DFT results

CaF2-type CoSi2, +1.6% (110) biaxial strain; DFT-r2SCAN (remark: without LO-TO splitting); top zone-centre optical mode: 346 cm⁻¹
Al2Cu [P-3m1], +1.5% strain along the [1-100] axis, no transverse cell relaxation; PET-MAD-S 1.6 (machine-learned potential) (remark: without LO-TO splitting); top zone-centre optical mode: 344 cm⁻¹
NRhRu3 [Pm-3m]; PET-OMat-S (machine-learned potential) (remark: without LO-TO splitting); top zone-centre optical mode: 357 cm⁻¹
AlInS3 [P63/mmc]; DFT-PBEsol (remark: without LO-TO splitting); top zone-centre optical mode: 450 cm⁻¹
CdSSeSn, isolated sheet; DFT-PBEsol (remark: without LO-TO splitting); top zone-centre optical mode: 270 cm⁻¹
ordered Sn0.125Si0.375Ge0.5 [P-43m], -1% (001) biaxial strain; DFT-PBE (remark: without LO-TO splitting); top zone-centre optical mode: 381 cm⁻¹
HfPtSe4 [P2/m]; rVV10 (remark: without LO-TO splitting); top zone-centre optical mode: 209 cm⁻¹
GeN2OSi [P21]; DFT-PBE (remark: without LO-TO splitting); top zone-centre optical mode: 966 cm⁻¹
CuAu-ordered In0.5Ga0.5Sb; DFT-PBEsol (remark: without LO-TO splitting); top zone-centre optical mode: 200 cm⁻¹
MoSSe [P63mc]; PBE+D3(BJ) (remark: without LO-TO splitting); top zone-centre optical mode: 438 cm⁻¹ [measured: MoSSe (P3m1): highest zone-centre phonon = 442 cm⁻¹ (film, 1 layer, 10 K, Raman)]
ordered Ge0.75Si0.25O2 [Cmmm]; DFT-PBEsol (remark: without LO-TO splitting); top zone-centre optical mode: 845 cm⁻¹
S2Zr, isolated sheet; MACE-MPA-0 (machine-learned potential) (remark: without LO-TO splitting); top zone-centre optical mode: 312 cm⁻¹
AlN2Y [P4/mmm]; LAK (remark: without LO-TO splitting); top zone-centre optical mode: 621 cm⁻¹
zinc-blende CTa, [001]–[110] shear strain: +6.75%; DFT-PBEsol (remark: without LO-TO splitting); top zone-centre optical mode: 642 cm⁻¹
PbS2SeZn2 [P3m1]; PET-MAD-S 1.6 (machine-learned potential) (remark: without LO-TO splitting); top zone-centre optical mode: 312 cm⁻¹
In2NP [Pmc21], -1% uniaxial strain along [100]; SevenNet-l3i5+D3(BJ) (machine-learned potential) (remark: without LO-TO splitting); top zone-centre optical mode: 469 cm⁻¹